crystal, space group, system, experiment, method, remark, result
AuIn5S8, F-43m, electrons in the conduction band, -, HSE06+SOC, -, Seebeck coefficient at 900 K (doping 1e+18 per cm³) -230 μV/K; Seebeck coefficient at 900 K (doping 1e+19 per cm³) -182 μV/K; Seebeck coefficient at 900 K (doping 1e+20 per cm³) -66 μV/K
skutterudite Co2Ge3S3, R-3, -, -, r2SCAN, -, electronic permittivity 15.8; ionic permittivity 6.22; refractive index 3.97; birefringence 0.006; reflectance below the gap 0.357; electronic polarisability 25.4 Å³ per formula unit
Ag3BiS3, R3c, -, -, r2SCAN, signs depend on the cell's orientation, piezoelectric stress coefficient (e15) -0.27 C/m²; piezoelectric stress coefficient (e22) -0.33 C/m²; piezoelectric stress coefficient (e31) -0.31 C/m²; piezoelectric stress coefficient (e33) -0.83 C/m²
Zr3Al3C5, P6_3/mmc, -, -, r2SCAN, has imaginary modes, most imaginary phonon frequency -53 cm-1; highest phonon frequency 816 cm-1
AuRhS2, R-3m, -, -, r2SCAN+SOC, "The undoped crystal's own electrons and holes change the coefficient by 10 μV/K or more up to 10¹⁸ per cm³ at 600 K and up to 10¹⁹ at 900 K, and the second set's often at heavier doping and lower temperature too. Those values, of which some even have their sign reversed, hang on the gap, and on giving electrons and holes the same relaxation time. r2SCAN usually makes a gap too narrow. HSE06 gives these bands a gap of 1.53 eV", undoped carriers of each sign (600 K) 5.5e+16 per cm³; undoped carriers of each sign (900 K) 1.6e+18 per cm³
Zn2(AsO4)(OH), P-1, -, "Zn2(AsO4)(OH) (Pnnm): formation enthalpy = -1402 kJ/mol (powder, 298.15 K, acid-solution calorimetry in 5 N HCl)", r2SCAN, -, formation energy -1.49 eV/atom
Ca2B2O5, P212121, -, -, r2SCAN, -, elastic constant (C11) 120 GPa; elastic constant (C12) 54.9 GPa; elastic constant (C13) 65.8 GPa; elastic constant (C22) 197 GPa; elastic constant (C23) 65.2 GPa; elastic constant (C33) 159 GPa
CsLuS2, P6_3/mmc, temperature: 600 K, -, r2SCAN+rVV10, -, lattice thermal conductivity (a) 2.3 W/(m K); lattice thermal conductivity (b) 2.3 W/(m K); lattice thermal conductivity (c) 1.4 W/(m K)